Simulation summary

PBEsol predicts that strontium carbonate (Ama2, No. 40) (remark: without LO-TO splitting) has a highest phonon wavenumber at q = 0 (without LO–TO splitting) of 1526 1/cm. In experiments on SrCO3 (Pnma), the highest zone-centre phonon is 1546 cm⁻¹ (298 K, Raman spectroscopy).
PBEsol gives the (010) surface of BaZnIn (C2/m) (10.0 Å film) an electronic density of states near the Fermi level (within about 0.2 eV) of 0.687 states/eV per atom.
PBEsol gives Co on the Ru site (Co$_{\mathrm{Ru}}$) in ScRuAl$_5$ (P4/mmm, No. 123) (1 in 4) an electronic density of states near the Fermi level (within about 0.4 eV) of 0.363 states/eV per atom.
PET-MAD-S 1.6 (machine-learned potential) gives triclinic Be2SnSiSb3As (P1) a bulk modulus B of 59 GPa.
MACE-MPA-0 (machine-learned potential) gives WCo$_8$ (I4/mmm, No. 139) an elastic stiffness c44 of 153.5 GPa, a largest normal-mode wavenumber at the simulation cell's Brillouin-zone center of 241.9 1/cm, a Poisson's ratio (Hill) of 0.276, a polycrystalline longitudinal sound velocity of 5.889 km/s, a polycrystalline shear wave velocity of 3.276 km/s and a θ$_D$ from elastic constants of 485.0 K.
DSH predicts that a neutral Hf-on-Zr antisite in HfZrO4 (I41md) (48-atom cell) has a calculated largest energy gap near the Fermi level of 7.025 eV and a calculated energy of the lowest unoccupied state relative to the highest occupied state of 7.025 eV.
vdW-DF2 predicts that the (11$\bar{2}$0) CeGa$_2$ surface (P6/mmm, No. 191) (4.2 Å film) (remark: doubtful: it includes the strain energy of another functional's geometry) has a surface energy of 0.82 J m-2.
LDA predicts that a (110) film of ScNi (about 9 Å thick, with Pd for the outermost Ni) has an E$_{vac}$ − E$_F$ of 3.90 eV.
r2SCANh predicts that a neutral He interstitial (He$_{\mathrm{i}}$) in Eu$_2$H$_3$Br (P$\bar{3}$m1, No. 164) (24-atom cell) has a total magnetic moment per cell of 56 Bohr magnetons and a highest spin magnetic moment among all atomic sites of 6.609 Bohr magnetons.
r2SCAN+D3(BJ)-ATM predicts that the (010) Sb$_3$Te$_2$Se$_2$ surface (C2/m, No. 12) (10.7 Å film) (remark: doubtful) has an E$_{vac}$ − E$_F$ of 4.47 eV.
r2SCAN gives the neutral Rb vacancy (V$_{\mathrm{Rb}}$) in RbKAuSb (P2$_1$/m, No. 11) (32-atom cell) a calculated largest energy gap near the Fermi level of 1.104 eV and a calculated energy of the lowest unoccupied state relative to the highest occupied state of 0.000 eV.
r2SCAN predicts that a neutral Ti-on-W antisite defect (Ti$_{\mathrm{W}}$) in WTiC$_2$ (Pmm2, No. 25) (32-atom cell, from the pure elements) has a formation enthalpy of -0.55 eV.
revM06 predicts that Hg on the Cd site (Hg$_{\mathrm{Cd}}$) (site 2 of 3) in MgCd$_7$S$_8$ (P3m1, No. 156) (1 in 14) has a calculated largest energy gap near the Fermi level of 3.643 eV and a calculated energy of the lowest unoccupied state relative to the highest occupied state of 3.643 eV.
PBEsol gives Re on the Mg site (Re$_{\mathrm{Mg}}$) in zinc blende magnesium selenide (1 in 27) a calculated largest energy gap near the Fermi level of 1.919 eV and a calculated energy of the lowest unoccupied state relative to the highest occupied state of 0.000 eV. When undoped MgSe (zinc blende, F-43m) is measured, the band gap is 4.05 eV (300 K).
HSE06 gives Nb substituting for In in InGaZnO4 (R3m) (1 in 4) (remark: doubtful: it includes the strain energy of another functional's geometry) a ΔE$_{sub}$ of -0.64 eV.
HSEsol predicts that a (110) film of MgC2 (about 14 Å thick) has a calculated E$_g$ of 3.46 eV.